DFT results

| Crystal | Symmetry | Case | Theory | Remark | Result | experimental value |
|---|---|---|---|---|---|---|
| FeRh₂Sn | I4/mmm | - | PBE+D3 | - | local spin moment on Rh 0.39 Bohr magnetons; local spin moment on Fe 3.11 Bohr magnetons | - |
| NaCl-type LaSb | - | - | vdW-DF3-opt2 | - | formation energy -1.28 eV per atom | formation enthalpy -261.1 kJ/mol (300 K, direct-reaction isoperibol calorimetry) |
| spessartine (Al₂Mn₃O₁₂Si₃) | - | - | rVV10 | - | a-axis length 11.743 Å | a = 11.621 Å (348 K, diffraction) |
| K₂O₄S | Pnma | - | B3LYP | without LO-TO splitting | maximum zone-center phonon frequency (no LO-TO splitting) 1160 1/cm | highest zone-centre phonon 1146 cm⁻¹ (powder, Raman) |
| cubic CZr | - | - | r²SCAN, Reuss's bound at 300 K | - | incompressibility 224 GPa | bulk modulus 223 GPa (cubic, polycrystal, 293 K) |
| La5Si3 | I4/mcm | - | r²SCAN+rVV10 | - | a-axis length 8.011 Å; unit-cell edge length c 13.914 Å | a = 7.95, c = 14.04 Å (Cr5B3 type) |
| holmium orthoferrite (FeHoO₃) | - | - | r²SCAN+U | - | average volume per atom 11.1 Å3/atom | volume 11.22 Å³/atom (diffraction) |
| O₅PTiTl | Pna2₁ | - | r²SCAN0 | of the electrons alone, at long wavelengths | refractive index 1.94; Δn 0.0609 | - |
| marcasite-type As₂Ru | Pnnm | - | DFT-PBE | - | average volume per atom 17.2 Å3/atom | volume 16.61 Å³/atom (diffraction) |
| Cs₂HgSe₂ | Pbam | - | DFT-HSE06 | - | average volume per atom 42.9 Å3/atom | volume 39.83 Å³/atom (100 K, diffraction) |
| Ba₅O₁₅Ta₄ | P3̄m1 | using r2SCAN+D4 cell and atomic positions | DFT-r2SCAN | of the electrons alone, at long wavelengths | refractive index 2.10; Δn 0.110 | - |
| half-Heusler LuPtBi | F-43m | - | RPBE | - | longitudinal sound velocity 3.30 km s⁻¹; transverse speed of sound 1.75 km s⁻¹; Debye temperature (ΘD) 198 K | Debye temperature 190 K (cubic half-Heusler, calorimetric, specific heat) |
| B3 BeS | - | - | rev-vdW-DF2 | - | a-axis length 4.861 Å | a = 4.865 Å (sphalerite, 298 K) |
| chrysoberyl (Al₂BeO₄) | - | - | DFT (LDA) | - | a-axis length 9.329 Å; b lattice parameter 5.433 Å; unit-cell edge length c 4.391 Å | a = 9.404, b = 5.476, c = 4.427 Å (diffraction, on the paper's own axes) |
| AlN₃Ti₄ MAX phase | - | - | PBEsol, Reuss's bound at 300 K, on the crystal relaxed again in that | - | incompressibility 202 GPa | bulk modulus 185 GPa (sound velocities) |
| FeSi₂ | Cmce | - | DFT-PBE | - | a-axis length 9.873 Å; b lattice parameter 7.770 Å; unit-cell edge length c 7.817 Å | a = 9.863, b = 7.791, c = 7.833 Å (diffraction, on the paper's own axes) |